First-principles data

Formula & Symmetry & Case & experimental value & Theory & Volume [Å³ per atom] \\
\hline
FeMn$_2$CSn & P4/mmm & [100] axis strained uniaxially by -1.5% & - & CHGNet 0.3.0 (machine-learned potential) & 12 \\
LaLuO$_3$ & P$\bar{3}$m1 & at a pressure of 6 GPa & - & PBE & 14 \\
TaS4 & P4/mcc & - & - & r2SCAN & 19 \\
HfNbN$_2$ & Imma & - & - & WC & 11 \\
beta-MnO2 & P42/mnm & -2.4% biaxial strain in the (001) plane & unstrained MnO2 (P42/mnm): volume 9.25 Å³/atom (diffraction) & MACE-MPA-0 (machine-learned potential) & 9 \\
Sr3Nb2SnO9 & P-3m1 & - & - & PBEsol & 13 \\
γ-MoC & P-6m2 & -1% uniaxial strain along [0001] & - & MACE-MPA-0 (machine-learned potential) & 10 \\
TiO$_2$ & P6$_2$22 & - & TiO2 (P42/mnm): volume 10.38 Å³/atom (diffraction) & r2SCAN & 20 \\
La$_2$WO$_6$ & P2$_1$2$_1$2$_1$ & [010] axis strained uniaxially by -1% & unstrained La2WO6 (Pmn21): volume 15.04 Å³/atom (298 K, diffraction) & PBEsol & 15 \\
AlN & - & [11$\bar{2}$0] axis strained uniaxially by -0.75% & unstrained AlN (P63mc): volume 10.43 Å³/atom (diffraction) & rev-vdW-DF2 & 11 \\
InGa5N2As4 & Pm & - & - & PET-OMAD-S (machine-learned potential) & 19 \\
wurtzite-derived ZnSiN$_2$ & - & - & - & PET-MAD-S 1.6 (machine-learned potential) & 10 \\
CrMo3N4 & P63mc & at 5 GPa & - & PBEsol & 9 \\
RuIr & P4/mmm & +0.75% biaxial strain in the (001) plane & - & MACE-MPA-0 (machine-learned potential) & 14 \\
ZrSi$_5$C$_3$Ge$_3$ & P3m1 & - & - & PBEsol & 15 \\
Pb2ZrTiO6 & P4mm & -1.5% biaxial strain in the (001) plane & - & LDA & 13 \\
kesterite-type Cu$_2$ZnSnSe$_4$ & - & [001] axis strained uniaxially by -0.75% & unstrained Cu2ZnSnSe4 (I-42m): volume 22.93 Å³/atom (diffraction) & PBE & 24 \\
RbAu & Pm$\bar{3}$m & +1.5% (001) biaxial strain & unstrained RbAu (Pm-3m): volume 34.64 Å³/atom (diffraction) & PBE & 38 \\
Ga3AlAs4 & P3m1 & +1% biaxial strain in the (0001) plane & - & PBEsol & 23 \\
ordered In$_{0.75}$Ga$_{0.25}$Se & P3m1 & - & - & PET-OMAD-S+D3(BJ) (machine-learned potential) & 26 \\
Sc$_3$GaAl$_2$N$_6$ & Amm2 & +1.2% (100) biaxial strain & - & PET-OMat-S+D3(BJ) (machine-learned potential) & 12 \\
Y2Sc2AlInSb6 & P2/m & - & - & PBEsol & 26 \\
In$_3$NPAs & P3m1 & [0001] axis strained uniaxially by +0.75% & - & PBE+D3(BJ) & 23 \\
MgO & - & - & volume 9.34 Å³/atom (diffraction) & MACE-MPA-0 (machine-learned potential) & 10 \\